Simulation summary

compound & symmetry & case & method & remark & electron work function [eV] & experiment \\
\hline
GeC & - & neutral C vacancy defect in a sheet, 32-atom host supercell & RPBE+D3 & - & 3.99 & - \\
tantalum titanium selenide (TaTi$_2$Se$_6$) & C2/m & sheet, 2 layers thick & optB86b-vdW & - & 5.21 & - \\
PdSe2 & Pa-3 & (001) surface, 12.7 Å film & r²SCAN & - & 5.01 & PdSe2 (puckered pentagonal layered, Pbca): work function = 4.88 eV (film, 20 layers, Kelvin probe force microscopy) \\
molybdenum selenide (MoSe$_2$) & P2$_1$/m & sheet, 2 layers thick & vdW-DF & doubtful: the result may have an error that comes from the set-up or the analysis & 5.21 & MoSe2 (hexagonal monolayer, P63/mmc): work function = 4.27 eV (monolayer, 300 K, UPS secondary electron onset) \\
platinum palladium silicide (PtPdSi$_2$) & Pmc2$_1$ & (110) surface, slab thickness = 9.2 Å & GGA-PBE & - & 4.82 & - \\
Rh-Sn compound RhSn & P2$_1$3 & (001) surface, slab thickness = 5.1 Å & GGA-PBEsol & - & 4.47 & - \\
MnGe & P213 & (001) surface, 9.4 Å film & GGA-PBE & - & 4.16 & - \\
CuZn & - & (110) film, about 8 Å thick, with Ti for the outermost Cu & GGA-PBEsol & - & 4.64 & - \\
V2CN & P4/mmm & (110) surface, 6.2 Å film & GGA-PBEsol & - & 4.07 & - \\
SnTiS$_2$Se$_2$ & Cm & sheet, 2 layers thick & PBE+D3(BJ) & doubtful & 5.87 & - \\
fcc Ni (001) surface & - & slab thickness = 3.5 Å & GGA-PBEsol & - & 4.94 & work function = 5.22 eV ((001) face) \\
cobalt silicide (Co$_3$Si) & P6$_3$/mmc & (0001) surface, slab thickness = 5.9 Å & GGA-PBE & - & 4.79 & - \\
platinum palladium silicide (PtPdSi) & I$\bar{4}$m2 & (100) surface, slab thickness = 6.1 Å & GGA-PBE & - & 4.91 & - \\
MgInAl2Si2 & Pmn21 & (100) surface, 7.9 Å film & GGA-PBE & - & 4.14 & - \\
hexagonal graphite (C) & - & sheet, 3 layers thick & r²SCAN & doubtful & 4.36 & C (graphene, P63/mmc): work function = 4.5 eV (monolayer, UPS) \\
ZrSnS2TeSe & - & sheet & GGA-PBEsol & doubtful & 5.21 & - \\
θ-Fe$_3$C (100) surface & - & slab thickness = 10.0 Å & GGA-PBE & - & 4.14 & - \\
titanium palladium germanide (TiPdGe) & P$\bar{6}$2m & (10$\bar{1}$0) surface, slab thickness = 18.9 Å & r²SCAN & - & 4.41 & - \\
cobalt nickel silicide (CoNiSi$_2$) & Pmm2 & (110) surface, slab thickness = 8.7 Å & GGA-PBE & - & 4.88 & - \\
hafnium titanium carbide (HfTiC) & R3m & (11$\bar{2}$0) surface, slab thickness = 6.3 Å & GGA-PBEsol & - & 3.21 & - \\
vanadium tungsten silicide (VW$_2$Si$_6$) & Immm & (001) surface, slab thickness = 19.0 Å & GGA-PBE & - & 4.89 & - \\
HfTiSi2 & Pmn21 & (010) surface, 6.6 Å film & GGA-PBE & - & 2.91 & - \\
rock-salt CdTe (110) surface & Fm$\bar{3}$m & slab thickness = 8.6 Å & LDA & - & 5.13 & CdTe (F-43m): work function = 5.7 eV (p-type, approximate value) \\
δ-TiH$_2$ (110) surface & - & slab thickness = 9.3 Å & GGA-PBEsol & - & 3.22 & - \\
Nb$_2$CS$_2$ & R$\bar{3}$m & sheet, 3 layers thick & r²SCAN+D3(BJ) & doubtful & 5.73 & - \\
TiGeSi (001) surface & C2/c & slab thickness = 6.5 Å & r²SCAN & - & 3.94 & - \\
Mo-Ir compound MoIr & P$\bar{6}$m2 & (11$\bar{2}$0) surface, slab thickness = 8.3 Å & PW91 & - & 4.19 & - \\
Ta2Se & P4/nmm & (100) surface, 8.4 Å film & r²SCAN & - & 4.07 & - \\
Co-Fe compound CoFe & - & (010) film, approx. thickness: 12 Å, orientation: {110} (parent cubic basis), substitution: W for outermost Fe & WC & - & 4.95 & - \\
CaAl2Si2 & - & (11-20) film, about 8 Å thick, with Y for the outermost Ca & HSE06 & doubtful: this k-mesh is coarse for a metal & 3.82 & - \\
V-Ir compound VIr$_3$ & I4/mmm & (100) surface, slab thickness = 7.6 Å & GGA-PBEsol & - & 5.09 & - \\
Pd-Ni compound PdNi & P$\bar{3}$m1 & (10$\bar{1}$0) surface, slab thickness = 4.6 Å & GGA-PBEsol & - & 5.24 & - \\